| crystal | symmetry | measured | method | volume [Å^3/atom] |
|---|---|---|---|---|
| Ca5Si2Sb | I4/mcm | - | DFT (PBEsol) | 26.9 |
| Tb3AlS6 | Cmc21 | - | r2SCAN+rVV10 | 22.7 |
| Sr2CaPd | Pnma | - | DFT (r2SCAN) | 36.8 |
| BaGdFe4O7 | P21 | - | r2SCAN+U | 14.3 |
| MoNiB2 | Pnma | - | DFT (r2SCAN) | 9.2 |
| wurtzite-stannite Cu2ZnGeS4 | - | - | r2SCANh | 18.6 |
| FeSbO4 | I41md | - | r2SCAN+U | 11.1 |
| γ-CuBr | F-43m | volume 23.03 Å³/atom (diffraction) | r2SCAN+rVV10 | 22.1 |
| MgTa2O6 | P42/mnm | volume 11.38 Å³/atom (diffraction) | DFT (r2SCAN) | 11.4 |
| SiP2O7 | P63/m | SiP2O7 (P21/c): volume 11.01 Å³/atom (diffraction) | DFT (r2SCAN) | 11.6 |
| MgBeSi2As4 | I-4 | - | hybrid DFT (HSE06) | 21.1 |
| K3Ta(O2)4 | I-42m | - | DFT (r2SCAN) | 15.0 |
| Fe5Cu4 | I4/mmm | - | DFT (r2SCAN) | 11.8 |
| TiSnO4 | Cmmm | - | DFT (r2SCAN) | 11.2 |
| shandite-type Rh3In2S2 | - | - | r2SCAN+rVV10 | 17.6 |
| Bi2Ge3Te6 | R3m | volume 28.37 Å³/atom (diffraction) | r2SCAN+rVV10 | 30.5 |